Calculated properties

Q: What does r²SCAN give for TiSc$_{2}$O$_{5}$ (Cmc2$_{1}$)?
A: The constant-volume temperature coefficient of the bandgap at 300 K is -0.46 meV/K, the fixed-lattice el-ph contribution to ΔE$_{g}$(ZPR) is -635 meV and the electron-phonon renormalization of the band gap at 300 K (fixed lattice) is -693 meV.

Task: estimate the r2SCAN+rVV10 result for PdBa$_{6}$S$_{5}$ (C2/m) (T = 300 K).
Answer: cubic-to-harmonic force ratio in percent at classical thermal displacements 20 and percentage contribution of four-phonon processes to the scattering of heat-carrying phonons 7

Q: What does r2SCAN and r2SCAN+rVV10 give for TlGeI3 (Pnma)?
A: The static dielectric constant κ is 43.8.

Task: estimate the r²SCAN result for AuPdYSi$_{2}$ (I$\bar{4}$m2).
Answer: plasma energy ħω_p 5.5 eV, root-mean-square Fermi velocity 0.82 ×10⁶ m/s, logarithmic average phonon frequency ω$_{log}$ 16 meV, ħω̄_2 22 meV, product λ⟨ω²⟩ of electron-phonon coupling strength and mean-square phonon energy 170 meV² and phonon energy ħω where cumulative λ(ω) reaches λ/2 14 meV

Q: What does HSE06+SOC give for electrons in PdGa (P213)?
A: The Seebeck coefficient at 300 K and a carrier concentration of 1e+18 cm⁻³ is 8 uV/K, the Seebeck coefficient at 300 K and a carrier concentration of 1e+19 cm⁻³ is 8 uV/K, the Seebeck coefficient at 300 K and a carrier concentration of 1e+20 cm⁻³ is 8 uV/K and the Seebeck coefficient at 300 K and a carrier concentration of 1e+21 cm⁻³ is 8 uV/K.

Task: estimate the r²SCAN result for Ni$_{3}$P (Cmcm).
Answer: plasma energy ħω_p 4.1 eV, root-mean-square Fermi velocity 0.42 ×10⁶ m/s, logarithmic average phonon frequency ω$_{log}$ 21 meV, ħω̄_2 26 meV, product λ⟨ω²⟩ of electron-phonon coupling strength and mean-square phonon energy 110 meV² and phonon energy ħω where cumulative λ(ω) reaches λ/2 20 meV

Q: What does r²SCAN give for PbCa$_{2}$O$_{4}$ (Pbam)?
A: The highest LO frequency of the IR-active modes is 580 cm^-1.

Q: What does r²SCAN give for La$_{3}$O$_{4}$Br (Cmcm)?
A: The vibrational contribution to the free energy at 50 K is 43 meV/atom, the vibrational contribution to the free energy at 100 K is 40 meV/atom, the vibrational contribution to the free energy at 200 K is 23 meV/atom, the vibrational contribution to the free energy at 298 K is -3 meV/atom, the vibrational contribution to the free energy at 600 K is -122 meV/atom and the vibrational contribution to the free energy at 1000 K is -339 meV/atom.

Q: What does HSE give for SrAs$_{2}$O$_{6}$ (P$\bar{3}$1m)?
A: The high-frequency dielectric constant ε$_{∞}$ is 3.15, the RI is 1.78, the birefringence Δn is 0.147, the reflectivity below the band gap is 0.078 and the electronic part of the polarisability (α$_{el}$) is 11.2 Å³ per formula unit.

Q: What does r2SCAN and r2SCAN+rVV10 give for the mercury beryllium telluride HgBeTe₂ (No. 33)?
A: The highest LO frequency of the IR-active modes is 465 cm^-1.

Q: What does r2SCAN+U give for CrTl$_{2}$NaF$_{6}$ (Fm$\bar{3}$m)?
A: The isochoric specific heat capacity (298 K) is 0.369 J g⁻¹ K⁻¹.

Experiment gives CdCsBr3 (P63/mmc) a refractive index of 1.76 (at 1000 nm, quoted in a review table).
Q: What does HSE give for CdCsBr$_{3}$ (P6$_{3}$/mmc)?
A: The high-frequency dielectric constant ε$_{∞}$ is 3.26, the RI is 1.80, the birefringence Δn is 0.041, the reflectivity below the band gap is 0.082 and the electronic part of the polarisability (α$_{el}$) is 17.2 Å³ per formula unit.